Volume: theory against experiment

Nd2(C2H10N2)(SO4)4 (P-1). Calculations give 10.3 Å³/atom with r²SCAN+D4 and 10.23 Å³/atom with r²SCAN+rVV10. Measurements give 10.55 Å³/atom (293 K, diffraction).

NiMn2O4 (Fd-3m). Calculations give 10.42 Å³/atom with DFT (r2SCAN). In the lab it is 10.77 Å³/atom (diffraction).

MgCu2 (Fd-3m). Calculations give 14.57 Å³/atom with DFT-PBE, 13.94 Å³/atom with DFT-PBEsol and 14.03 Å³/atom with DFT (r2SCAN). In the lab it is 14.42 Å³/atom (diffraction).

Si2C3H6Cl4 (P-1). Calculations give 15.35 Å³/atom with r²SCAN+rVV10. Measurements give 15.90 Å³/atom (293 K, diffraction).

layered perovskite Ca2Nb2O7 (P21). Calculations give 12.72 Å³/atom with hybrid DFT (HSE06), 12.55 Å³/atom with DFT-PBEsol and 12.72 Å³/atom with DFT (r2SCAN). Experiment gives 12.75 Å³/atom (diffraction).

C15 LaRu2. Calculations give 18.59 Å³/atom with hybrid DFT (HSE06), 18.87 Å³/atom with DFT (r2SCAN) and 19.11 Å³/atom with DFT-PBE. In the lab it is 19.05 Å³/atom (diffraction), 19.49 Å³/atom (diffraction) and 19.10 Å³/atom (diffraction).

C8H12Br2O (P-1). Calculations give 9.42 Å³/atom with r²SCAN+rVV10. In the lab it is 10.12 Å³/atom (293 K, diffraction).

ThIr3B2 (P6/mmm). Calculations give 13.47 Å³/atom with DFT (LDA), 13.94 Å³/atom with DFT (r2SCAN) and 13.68 Å³/atom with DFT-PBEsol. In the lab it is 13.84 Å³/atom (diffraction).